{"formula": "tetragonal SnSiGe2", "sg": "I-42d", "case": "-3% (001) biaxial strain", "xc": "HSE06@PBE", "calculated minimum vertical band gap [eV]": 1.150}
{"formula": "cubic Ag2O", "xc": "DFT (r2SCAN)", "calculated minimum vertical band gap [eV]": 0.289, "measured": "band gap = 1.4 eV"}
{"formula": "cubic double perovskite Ba2YNbO6", "case": "+2% biaxial strain in (111), no Poisson relaxation", "xc": "HSE06@PBE", "calculated minimum vertical band gap [eV]": 4.735, "measured": "unstrained Ba2YNbO6 (Fm-3m): band gap = 3.8 eV (powder, diffuse reflectance)"}
{"formula": "marcasite-type RuP2", "sg": "Pnnm", "case": "-1.5% biaxial strain in the (100) plane", "xc": "HSE06@PBE", "calculated minimum vertical band gap [eV]": 1.740}
{"formula": "orthorhombic YAl2N3", "sg": "Cmc21", "xc": "HSE06@PBE", "calculated minimum vertical band gap [eV]": 3.766}
{"formula": "rhombohedral Sc3In2N5", "sg": "R-3m", "case": "-1.5% (0001) biaxial strain", "xc": "hybrid DFT (HSE06)", "calculated minimum vertical band gap [eV]": 2.984}
{"formula": "rhombohedral Pb2HfZrO6", "sg": "R3m", "case": "external pressure of 6 GPa", "xc": "DFT (PBE)", "calculated minimum vertical band gap [eV]": 2.978}
{"formula": "MgZn2O3", "sg": "P3m1", "case": "-3% biaxial strain in the (10-10) plane", "xc": "DFT (PBEsol)", "calculated minimum vertical band gap [eV]": 1.115, "measured": "MgZn2O3 (alloy, P63mc): band gap = 3.99 eV (film, optical transmission)"}